DFT results

NaAgGa2Te4 (I-4), -2.25% biaxial strain in the (001) plane
functional: hybrid DFT (HSE06)
computed electronic band gap: 1.69 eV

Mo4ScTa (#216)
functional: vdW-DF
computed electronic band gap: 0.00 eV

RbSTl (#160)
functional: PBE0
computed electronic band gap: 2.76 eV

AgCuMgSc (#216)
functional: BEEF-vdW
computed electronic band gap: 0.00 eV

zinc silicon nitride (#156), +0.75% uniaxial strain along [11-20]
functional: DFT-PBEsol
computed electronic band gap: 0.72 eV

As2Se3 (C2/m), -1.5% uniaxial strain along [010], other dimensions held
functional: r2SCAN+D3(BJ)
computed electronic band gap: 0.82 eV
observed: unstrained As2Se3 (amorphous): optical gap 1.76 eV (298 K, Tauc gap)

Bi6Ca3Hf2Zr (#12)
functional: hybrid DFT (HSE06)
computed electronic band gap: 0.00 eV

m-hafnia, +2.25% shear strain between [001] and [010]
functional: PBE0-1/3
computed electronic band gap: 7.19 eV
observed: unstrained HfO2 (monoclinic, P21/c): band gap 5.7 eV

BiCa2MgN (#123)
functional: optPBE-vdW
computed electronic band gap: 0.00 eV

O2SnZn (#186)
functional: hybrid DFT (HSE06)
computed electronic band gap: 1.59 eV

HPbSeCl (C2/m), +3% biaxial strain in the (001) plane
functional: DD-r2SCANH+SOC
computed electronic band gap: 2.76 eV

Ruddlesden–Popper O7Sr3Ti2, +1.6% biaxial strain in the (001) plane, other dimensions held
functional: DFT (r2SCAN)
computed electronic band gap: 2.24 eV
observed: unstrained O7Sr3Ti2 (I4/mmm): band gap 3.44 eV (powder, 295 K, diffuse reflectance)